## ScAl2F9 [P-3m1, #164]
LDA results
volume: 13 Å³/atom

## stannite Cu2HgSiTe4 [I-42m, #121], -0.8% [100] uniaxial strain
r²SCAN results
volume: 28 Å³/atom

## BaNiZnAl2 [I4mm]
rVV10+U results
volume: 22 Å³/atom

## Ti4V4C3N [I4mm, #107]
BEEF-vdW results
volume: 12 Å³/atom

## Zr2TiGa [P4/mmm, #123]
SevenNet-l3i5 (machine-learned potential) results
volume: 19 Å³/atom

## SrZrN2 [R-3m, #166], ε_biax = +3.6% in the (0001) plane
GGA-PBEsol results
volume: 15 Å³/atom

## TaNbCo6 [Fm-3m, #225]
PET-OMat-S (machine-learned potential) results
volume: 12 Å³/atom

## half-Heusler MgPtSb
r²SCAN results
volume: 21 Å³/atom

## Mg2AsN3 [Cmc2_1, #36]
MS-B86bl results
volume: 12 Å³/atom

## lithium thiophosphate (Li3PS4) [P-43m, #215]
HSE results
volume: 27 Å³/atom

## digallium pentatelluride (Ga2Te5) [I4/m, #87]
PET-OMAD-S (machine-learned potential) results
volume: 30 Å³/atom

## MgGa2SiO6 [I4/m]
SevenNet-0 (machine-learned potential) results
volume: 10 Å³/atom

## YIrGa5 [P4/mmm, #123]
vdW-DF3-opt2 results
volume: 18 Å³/atom

## Ba3InO [Pm-3m, #221]
GGA-PBEsol results
volume: 32 Å³/atom

## Al5As2P3 [R3m, #160]
PET-MAD-S 1.6+D3(BJ) (machine-learned potential) results
volume: 21 Å³/atom

## Rh3Pt [I4/mmm, #139]
TM results
volume: 14 Å³/atom

## Zr8Fe3Ni [P422, #89]
EAM (force field) results
remark: doubtful: it relaxed to a cell whose proportions differ from the given one's by over 8%
volume: 18 Å³/atom

## Ti2Co [I4/mmm], at 8 GPa
optB88-vdW results
volume: 13 Å³/atom
measured: Ti2Co (Fd-3m) at ambient pressure: volume = 12.70 Å³/atom (diffraction)

## IrRhPt10 [C2/m, #12]
PET-MAD-S 1.6 (machine-learned potential) results
volume: 15 Å³/atom

## Rh5Zn [P4/mmm, #123]
r²SCAN results
volume: 14 Å³/atom

## matlockite-type PbFI
PET-MAD-S 1.6 (machine-learned potential) results
remark: doubtful: it relaxed to a cell whose proportions differ from the given one's by over 8%
volume: 27 Å³/atom
measured: volume = 26.33 Å³/atom (293 K, diffraction)

## Na2TiSe3 [Imm2, #44]
GGA-PBEsol results
volume: 30 Å³/atom

## LaAg2Zn2 [Fmmm, #69]
HSE results
volume: 21 Å³/atom

## Cs2Pd2CoS4 [Fmmm, #69]
r²SCAN results
volume: 26 Å³/atom